HgCdSTe (space group R3m) (-1.5% biaxial strain in the (10-10) plane) was studied in Stillinger-Weber (force field), where its atomic volume equals 29 Å3/atom.
ordered Sn0.5Ge0.5O2 (space group P21/c, monoclinic) (-1.6% biaxial strain in the (001) plane) was studied in GGA-PBEsol, where its atomic volume equals 10 Å3/atom.
C3GeSi4 (space group Cm, monoclinic) (-3% uniaxial strain along [100]) was studied in GGA-PBEsol, where its atomic volume equals 12 Å3/atom.
lithium tetrachlorogallate (LiGaCl4) (space group C2/m, monoclinic) was studied in MACE-MPA-0+D3(BJ) (machine-learned potential), where its atomic volume equals 21 Å3/atom.
Within CHGNet 0.3.0 (machine-learned potential), F4FeIn2 (space group I4/mmm, tetragonal) is found to have an atomic volume of 17 Å3/atom.
GaN4Y3 (space group P3m1, trigonal) was studied in PET-OMAD-S (machine-learned potential) (remark: doubtful: it relaxed to a cell whose proportions differ from the given one's by over 8%), where its atomic volume equals 16 Å3/atom.
CoNiPd (space group P3m1, trigonal) (-3% biaxial strain in the (11-20) plane) was studied in SevenNet-0 (machine-learned potential), where its atomic volume equals 12 Å3/atom.
Within SevenNet-0 (machine-learned potential), N2TaTi (space group P-6, hexagonal) is found to have an atomic volume of 11 Å3/atom.
Within MACE-MPA-0 (machine-learned potential), Hf4TiC5 (space group Immm) (+1.6% biaxial strain in the (100) plane) is found to have an atomic volume of 12 Å3/atom.
Within GGA-PBE, Pt3Cd3SnSb (space group Pm) (-2% biaxial strain in the (100) plane) is found to have an atomic volume of 21 Å3/atom.
Within vdW-DF-cx, NbNi3 (space group Pmmn) (+2.4% biaxial strain in the (010) plane) is found to have an atomic volume of 12 Å3/atom. As measured, unstrained NbNi3 (Pmmn) has a volume of 12.32 Å³/atom (diffraction).
AgCuNiSn (space group F-43m) was studied in MACE-MPA-0 (machine-learned potential), where its atomic volume equals 16 Å3/atom.
Within PET-OMat-S (machine-learned potential), defect chalcopyrite Al2CdTe4 (+1.5% biaxial strain in the (001) plane) is found to have an atomic volume of 34 Å3/atom.
S4VW (space group P21/c, monoclinic) (at 5 GPa) was studied in GGA-PBE, where its atomic volume equals 17 Å3/atom.
Within r²SCAN, 2H-copper gallium oxide is found to have an atomic volume of 11 Å3/atom. Experimentally, CuGaO2 (R-3m) has a volume of 11.32 Å³/atom (diffraction).
ordered Ta0.25Nb0.75N (space group Imm2, orthorhombic) (-1.2% biaxial strain in the (001) plane) was studied in MACE-MPA-0 (machine-learned potential), where its atomic volume equals 11 Å3/atom.